{"compound": "Lu1 Mn12 Nb2 Ti3", "space_group": "No. 8", "method": "DFT-r2SCAN", "volume [Å³/atom]": 15.0}
{"compound": "TaFeAl2", "space_group": "P-3m1", "method": "DFT-r2SCAN", "volume [Å³/atom]": 15.3}
{"compound": "Ga3 Se4", "space_group": "No. 3", "method": "r2SCAN+rVV10", "volume [Å³/atom]": 25.4}
{"compound": "ordered Sr0.5Ca0.5ZrNSF", "space_group": "No. 25", "method": "DFT-r2SCAN", "volume [Å³/atom]": 17.1}
{"compound": "Sb", "space_group": "No. 64", "method": "r2SCAN+D4", "volume [Å³/atom]": 32.4, "experiment": "Sb (R-3m): volume = 30.14 Å³/atom (diffraction)"}
{"compound": "Al1 As1 Cd2 S2", "space_group": "No. 160", "method": "r2SCAN+rVV10", "volume [Å³/atom]": 24.7}
{"compound": "half-Heusler LiInSn", "space_group": "F-43m", "method": "r2SCAN+rVV10", "volume [Å³/atom]": 25.0, "experiment": "volume = 24.80 Å³/atom (diffraction)"}
{"compound": "Zr(CO3)2", "space_group": "Amm2", "method": "r2SCAN+rVV10", "volume [Å³/atom]": 13.6}
{"compound": "Cr1 Ho2 O5", "space_group": "No. 15", "method": "r2SCAN+U", "volume [Å³/atom]": 13.6}
{"compound": "Si1 Y4 Zr1", "space_group": "No. 63", "method": "DFT-r2SCAN", "volume [Å³/atom]": 28.5}
{"compound": "Ba3BiSnO4", "space_group": "P4/nmm", "method": "DFT-r2SCAN", "volume [Å³/atom]": 21.6}
{"compound": "Li1 Mn1 Pb5 S13 Ta6", "space_group": "No. 160", "method": "DFT-r2SCAN", "volume [Å³/atom]": 20.8}
{"compound": "Ba1 Fe1 Sn1", "space_group": "No. 51", "method": "DFT-r2SCAN", "volume [Å³/atom]": 30.0}
{"compound": "ScZnIn", "space_group": "F-43m", "method": "SCAN", "volume [Å³/atom]": 20.9}
{"compound": "MnGaSi", "space_group": "Fdd2", "method": "DFT-r2SCAN", "volume [Å³/atom]": 12.8}
{"compound": "F1 La1", "space_group": "No. 84", "method": "DFT-r2SCAN", "volume [Å³/atom]": 22.2}
{"compound": "Pt3 S4 Zn1", "space_group": "No. 218", "method": "r2SCAN+rVV10", "volume [Å³/atom]": 16.9}
{"compound": "alpha-KrF2", "space_group": "I4/mmm", "method": "r2SCAN+rVV10", "volume [Å³/atom]": 17.6}
{"compound": "Fe1 H1 Ni1 O6 Te1", "space_group": "No. 4", "method": "r2SCAN+U", "volume [Å³/atom]": 10.0}
{"compound": "Be3 C1 O1", "space_group": "No. 148", "method": "DFT-r2SCAN", "volume [Å³/atom]": 8.4}
{"compound": "SrMo2O6", "space_group": "P21/c", "method": "DFT-r2SCAN", "volume [Å³/atom]": 14.2}
{"compound": "Ca2Mg7Al3P9", "space_group": "P63", "method": "DFT-r2SCAN", "volume [Å³/atom]": 21.1}
{"compound": "In4C4PH12ClF12", "space_group": "F-43m", "method": "HSEsol", "volume [Å³/atom]": 10.8}
{"compound": "InSi2Sb", "space_group": "P3", "method": "r2SCAN+rVV10", "volume [Å³/atom]": 26.9}
{"compound": "Cs1 I1 Te3", "space_group": "No. 13", "method": "DFT-r2SCAN", "volume [Å³/atom]": 48.1}
{"compound": "Al3 Si1", "space_group": "No. 65", "method": "DFT-r2SCAN", "volume [Å³/atom]": 17.7}
{"compound": "CuPI5", "space_group": "P1", "method": "r2SCAN+rVV10", "volume [Å³/atom]": 36.3}
{"compound": "Hf2 P3", "space_group": "No. 194", "system": "without spin polarization", "method": "r2SCAN+rVV10", "volume [Å³/atom]": 19.6}
{"compound": "Dy1 N2 Zr3", "space_group": "No. 44", "method": "DFT-r2SCAN", "volume [Å³/atom]": 17.4}
{"compound": "C4 Mn1 Sc3", "space_group": "No. 71", "method": "DFT-PBEsol", "volume [Å³/atom]": 10.9}
{"compound": "N2 O1 Sr4", "space_group": "No. 10", "method": "DFT-r2SCAN", "volume [Å³/atom]": 23.4}
{"compound": "Co2 Sb2 Se5", "space_group": "No. 26", "method": "r2SCAN+rVV10", "volume [Å³/atom]": 21.0}